Compound  Space group  Case  Method  Remark  Result  lab value
Ag2TeI6  R-3  -  PET-OMat-S+D3(BJ) (machine-learned potential)  -  formation energy per atom -0.45 eV per atom  -
trigonal Sb$_{2}$Te$_{3}$  P$\bar{3}$m1  2D form, thickness of 2 layers  HSE06+D3  -  computed energy band gap 0.84 eV  bulk Sb2Te3 (rhombohedral tetradymite-type, R-3m): band gap = 0.26 eV (4.2 K, tunnelling spectroscopy)
hexagonal La$_{2}$Pd$_{2}$SiAs  P$\bar{6}$m2  (11$\bar{2}$0)-oriented surface, 4.3 Å thick layer  DFT (r2SCAN)  -  vacuum work function 3.64 eV  -
Y3PtAuAgIn3  P3  -  DFT (r2SCAN)  -  DOS near E$_{F}$ (about ±0.4 eV) 0.398 states/eV per atom  -
Sr2NiCu  P63/mmc  (10-10) surface, 10.8 Å film  r2SCAN+rVV10  -  vacuum work function 3.00 eV  -
In2Te3  R-3c  (10-11) surface, 9.2 Å film  vdW-DF  doubtful: it includes the strain energy of another functional's geometry  surface formation energy -0.08 J/m²  -
orthorhombic Y$_{5}$AgZn$_{2}$  Fmmm  neutral Zn$_{\mathrm{Ag}}$, 32-atom cell, chemical potentials of the pure elements  r2SCAN+SOC  doubtful: it includes the strain energy of another functional's geometry  ΔE$_{f}$ -0.11 eV  -
Ga5Al2As5Sb2  Cm  neutral Sb vacancy (next to 3 Al and 1 Ga), 42-atom cell  DFT (PBEsol)  doubtful: the moment doesn't fit the electron count, so bands are partly filled on this k-mesh  net spin magnetisation per cell 0.811 μB; maximum site-projected spin moment 0.075 μB  -
rhombohedral SrPdNiZn  R3m  -  DFT (r2SCAN)  -  cell volume per atom 20.7 Å³ per atom  -
NaAu3HfTe4  P-43m  neutral Hf vacancy, 36-atom cell, from the pure elements  SevenNet-0 (machine-learned potential)  -  ΔE$_{f}$ 2.27 eV  -
triclinic Cd$_{5}$HgTe$_{6}$  P1  Mn$_{\mathrm{Cd}}$ (site 4 of 5), site fraction 1/10  hybrid DFT (HSE06)  -  energy of substitution -0.24 eV  -
monoclinic MnTa$_{2}$S$_{6}$  C2/m  -  DFT-LDA  -  DOS near E$_{F}$ (about ±0.2 eV) 0.305 states/eV per atom; spin polarization ratio near the Fermi energy -64.33 %; maximum site-projected spin moment 1.433 μB  -
Co2AlGe  P4/mmm  -  r2SCAN+rVV10  -  DOS near E$_{F}$ (about ±0.4 eV) 0.476 states/eV per atom  -
orthorhombic CsNa$_{2}$Bi  Pmmn  neutral V$_{\mathrm{Na}}$, 32-atom cell, chemical potentials of the pure elements  DFT (r2SCAN)  -  ΔE$_{f}$ 1.24 eV  -
hexagonal V$_{2}$ZnN  P6$_{3}$/mmc  -  AM05  -  computed energy band gap 0.00 eV  -
monoclinic Mg$_{3}$Cd$_{5}$S$_{6}$Se$_{2}$  Cm  neutral V$_{\mathrm{S}}$ (site 3 of 6), 32-atom cell, chemical potentials of the pure elements  PET-MAD-S 1.6 (machine-learned potential)  -  ΔE$_{f}$ 3.15 eV  -
ZrMnZn4  F-43m  -  r2SCAN+rVV10  -  DOS near E$_{F}$ (about ±0.4 eV) 0.514 states/eV per atom; spin polarization ratio near the Fermi energy -42.40 %; maximum site-projected spin moment 3.414 μB  -
LaRu4Cu3O12  Im-3  S substituting for O, 1 in 24  DFT (r2SCAN)  -  energy of substitution 2.41 eV  -
rhombohedral Mg$_{3}$CdPt$_{6}$Si$_{2}$  R3m  -  SevenNet-0 (machine-learned potential)  -  formation energy per atom -0.76 eV per atom  -
La3RuIn  P63/mmc  (10-10) surface, 6.5 Å film  DFT (PBEsol)  -  surface formation energy 0.71 J/m²  -
TaNb3Se8  P-3m1  -  HSE12s  doubtful: it includes the strain energy of another functional's geometry  mixing energy relative to TaSe$_{2}$ and NbSe$_{2}$ in the P$\bar{3}$m1 structure -1.742 meV per atom  -
tetragonal ZrCoGe  P4/nmm  (100)-oriented surface, 3.8 Å thick layer  DFT (r2SCAN)  -  DOS near E$_{F}$ (about ±0.2 eV) 0.800 states/eV per atom  -
orthorhombic Ca$_{2}$Al$_{3}$  Fdd2  (100)-oriented surface, 12.7 Å thick layer  DFT (PBEsol)  -  surface formation energy 0.99 J/m²  -
tetragonal LaAu$_{2}$ZnGa  I$\bar{4}$m2  -  DFT (r2SCAN)  -  cell volume per atom 21.0 Å³ per atom  -